molybdenum monophosphide (P63/mmc), +1% isotropic strain within the (0001) plane / LDA / volume: 14.2 Å³/atom [experiment: unstrained MoP (P-6m2): volume = 14.35 Å³/atom (diffraction)]
ordered W0.75Mo0.25O3 (Pmm2) / SevenNet-0 (machine-learned potential) / volume: 14.5 Å³/atom
Zn2SSe (P-4m2), -1.5% biaxial strain in the (100) plane / PET-MAD-S 1.6 (machine-learned potential) / volume: 20.7 Å³/atom
Li2InPb (P63/mmc) / PBEsol / volume: 24.2 Å³/atom